[r²SCAN+rVV10] monoclinic silver iron chloride AgFeCl3 (space group Cc, #9): maximum atomic magnetic moment μ_max = 3.47 μB, μ0M = 0.00 T, energy of the lowest non-ferromagnetic order relative to the ferromagnetic state = -61 meV per magnetic atom
[r²SCAN+U] quadruple perovskite CeCu3Cr4O12 (remark: the magnetic order is undecided): maximum atomic magnetic moment μ_max = 2.23 μB, μ0M = 0.06 T, absolute value of the spin polarization at EF = 81 %, energy of the lowest non-ferromagnetic order relative to the ferromagnetic state = -45 meV per magnetic atom
[r²SCAN+U] monoclinic potassium cobalt iodide K2CoI4 (space group P21, #4): maximum atomic magnetic moment μ_max = 2.60 μB, μ0M = 0.00 T, energy of the lowest non-ferromagnetic order relative to the ferromagnetic state = -1 meV per magnetic atom
[r²SCAN+D4] 2H-TaS2 (space group P63/mmc) (remark: the magnetic order is undecided): maximum atomic magnetic moment μ_max = 0.31 μB, μ0M = 0.13 T, absolute value of the spin polarization at EF = 48 %, energy of the lowest non-ferromagnetic order relative to the ferromagnetic state = 2 meV per magnetic atom
[r²SCAN] tetragonal Zr-Co-Be compound ZrCo2Be2 (space group I4/mmm, #139): maximum atomic magnetic moment μ_max = 0.74 μB, μ0M = 0.00 T, absolute value of the spin polarization at EF = 0.0 %, energy of the lowest non-ferromagnetic order relative to the ferromagnetic state = -14.5 meV per magnetic atom
[HSE] monoclinic FeAlSb2O8 (space group P2/m, #10): maximum atomic magnetic moment μ_max = 4.06 μB, μ0M = 0.00 T, energy of the lowest non-ferromagnetic order relative to the ferromagnetic state = -8 meV per magnetic atom
[HSE] PrNiO3 (space group P21/c) (remark: 4f moments left out): maximum atomic magnetic moment μ_max = 1.61 μB, μ0M = 0.00 T
[GGA-PBE] monoclinic lithium europium iridium oxide LiEu2IrO6 (space group P21/c, #14): maximum atomic magnetic moment μ_max = 6.09 μB, μ0M = 0.96 T, absolute value of the spin polarization at EF = 90 %
[r²SCAN] cubic gadolinium rhodium carbide GdRh3C (space group Pm-3m, #221): maximum atomic magnetic moment μ_max = 7.02 μB, μ0M = 0.00 T, absolute value of the spin polarization at EF = 0.0 %, energy of the lowest non-ferromagnetic order relative to the ferromagnetic state = -3 meV per magnetic atom [experimental value: saturation moment per atom = 1.402 μB (cubic perovskite, powder, in a saturating field, SQUID magnetometry)]
[r²SCAN] orthorhombic calcium cobalt arsenide CaCoAs (space group Pnma, #62): maximum atomic magnetic moment μ_max = 1.95 μB, μ0M = 0.40 T, absolute value of the spin polarization at EF = 60 %, energy of the lowest non-ferromagnetic order relative to the ferromagnetic state = 8.3 meV per magnetic atom
[GGA-PBE] spinel CuCr2Se4: maximum atomic magnetic moment μ_max = 2.69 μB, μ0M = 0.43 T, absolute value of the spin polarization at EF = 58 %, energy of the lowest non-ferromagnetic order relative to the ferromagnetic state = 56 meV per magnetic atom [experimental value: ordered moment = 2.64 μB (for Cr, by polarised neutron diffraction, on a single crystal), saturation moment per atom = 0.7157 μB (single crystal, magnetization)]
[r²SCAN] trigonal Nb-Mn-Al compound Nb3Mn8Al (space group P3m1, #156): maximum atomic magnetic moment μ_max = 2.81 μB, μ0M = 0.00 T, absolute value of the spin polarization at EF = 0.0 %
[r²SCANh] orthorhombic potassium manganese oxide KMnO2 (space group Pmmn, #59): maximum atomic magnetic moment μ_max = 3.27 μB, μ0M = 0.00 T, energy of the lowest non-ferromagnetic order relative to the ferromagnetic state = -62 meV per magnetic atom
[r²SCAN+U] VO (space group Pbcm): maximum atomic magnetic moment μ_max = 2.11 μB, μ0M = 0.00 T, energy of the lowest non-ferromagnetic order relative to the ferromagnetic state = -508 meV per magnetic atom
[GGA-PBE] tetragonal Fe-Ni-Ga compound Fe2NiGa (space group P4/nmm, #129): maximum atomic magnetic moment μ_max = 2.57 μB, μ0M = 1.18 T, absolute value of the spin polarization at EF = 1 %, energy of the lowest non-ferromagnetic order relative to the ferromagnetic state = 46 meV per magnetic atom [experimental value: Fe2NiGa (inverse Heusler, Hg2CuTi type, F-43m): saturation moment per atom = 1.222 μB (SQUID magnetometry)]
[r²SCAN] cubic iron cobalt antimonide Fe7Co8Sb (space group Pm-3m, #221): maximum atomic magnetic moment μ_max = 3.16 μB, μ0M = 2.16 T, absolute value of the spin polarization at EF = 20 %, energy of the lowest non-ferromagnetic order relative to the ferromagnetic state = 143 meV per magnetic atom